Calculated properties

| compound | symmetry | case | method | remark | result | observed |
|---|---|---|---|---|---|---|
| CaAg2GeS4 | I222 | - | GGA-PBEsol | - | median energy of the optical transitions 4.720 eV | - |
| UB2C(001) slab | #51 | 8.1 Å thick layer | rVV10+SOC | - | calculated band gap 0.00 eV | bulk UB2C (β, rhombohedral, R-3m): band gap = 0 eV (a metal, no gap) |
| Ta2VRh | P42/mmc | Ti substituting for Ta, 1 in 16 | r²SCAN | - | lattice constant a 5.058 Å; lattice constant c 4.950 Å; mean distance from the doped site to its 14 nearest neighbours 2.909 Å; change in volume per atom -0.474 % | - |
| AuPtFe2(110) slab | #123 | 5.7 Å thick layer | DFT-LDA | - | density of states within about 0.2 eV of the Fermi level 0.961 states/eV per atom; spin polarisation near the Fermi level -60.58 %; largest spin moment on one atom 2.944 μB | - |
| Pb3GeSi4C4Sn4 | #5 | - | SevenNet-0 (machine-learned potential) | doubtful: it relaxed to a cell whose proportions differ from the given one's by over 8% | highest zone-centre vibration of the computed cell 795.8 cm⁻¹ | - |
| orthorhombic lanthanum titanium trioxide | #62 | - | MACE-MPA-0 (machine-learned potential) | - | volume 12.5 Å³/atom | volume = 12.52 Å³/atom (diffraction) |
| Ga2Zn3Ag3 | #12 | - | r²SCAN | - | shortest distance between two atoms 2.576 Å | - |
| Al3Co4Fe(110) slab | #123 | 4.0 Å thick layer | HSE | doubtful: it includes the strain energy of another functional's geometry | surface energy 1.97 J/m2 | - |
| Ni5Ba6O15 | #155 | Fe_Ni (site 3 of 3), 1 out of 5 | HSE | - | calculated gap between filled and empty levels 2.243 eV; net spin moment of the cell 4 μB; largest spin moment on one atom 1.947 μB | - |
| RhCr | #123 | Co_Rh, 1 out of 16 | r²SCAN | - | substitution energy 0.52 eV | - |
| GaTa3C2 | #194 | V_Ga^0, relative to the pure elements, supercell of 48 atoms | r²SCAN | - | defect formation energy 2.94 eV | - |
| ScSeS(100) slab | #4 | 11.0 Å thick layer | r²SCAN | - | mean distance to the nearest neighbour 2.462 Å; distance between the film's outermost nuclei 10.05 Å; shortest distance between two atoms 2.379 Å | - |
| Ti4N | #65 | - | r²SCAN | - | lattice constant a 6.927 Å; lattice constant b 6.976 Å; lattice constant c 3.017 Å; density 4.681 g/cm³; mean distance to the nearest neighbour 2.063 Å; mean distance from Ti to its nearest neighbour 2.065 Å | - |
| NbZr3N4(11-20) slab | #166 | 6.4 Å thick layer | PET-OMat-S (machine-learned potential) | - | surface energy 2.22 J/m2 | - |
| GaIr3Hf3Ge2(10-10) slab | #189 | 22.5 Å thick layer | PET-OMAD-S (machine-learned potential) | - | surface energy 2.41 J/m2 | - |
| Rh4Al | I4/m | Sn substituting for Al, 25% Sn | vdW-DF-cx | - | density of states within about 0.4 eV of the Fermi level 1.004 states/eV per atom | - |
| Fe2La3B2N3(100) slab | #139 | 7.3 Å thick layer | r²SCAN | - | density of states within about 0.2 eV of the Fermi level 0.332 states/eV per atom; spin polarisation near the Fermi level 5.43 %; largest spin moment on one atom 2.702 μB | - |
| Ba5AuAg4 | P4/mmm | (110) surface, 11.3 Å film | HSE | - | work function 2.29 eV | - |
| Cu4Ag5(10-10) slab | #164 | 9.6 Å thick layer | HSE | doubtful: it includes the strain energy of another functional's geometry | surface energy 0.89 J/m2 | - |
| lanthanum tantalate | #36 | Sn_Ta, 1 out of 4 | HSE | - | lattice constant a 3.939 Å; lattice constant b 14.64 Å; lattice constant c 5.694 Å; mean distance from the doped site to its 6 nearest neighbours 2.045 Å; change in volume per atom -0.114 % | - |
| ordered Ge0.5Si6.5C | #8 | O_i^0, calculated in a cell of 32 atoms | r²SCAN | - | largest shift of a host atom 0.465 Å | - |
| chalcopyrite ZnGeAs2 | I-42d | - | r²SCAN | - | calculated widest gap near the Fermi level 0.611 eV; calculated gap between filled and empty levels 0.611 eV | band gap = 1.15 eV |
| CaAgAsO4 | I-4 | (100) surface, 5.6 Å film | HSE | - | calculated band gap 4.28 eV | - |
| AuFe2Zr3(101) slab | #123 | 11.8 Å thick layer | GGA-PBEsol | - | surface energy 2.13 J/m2 | - |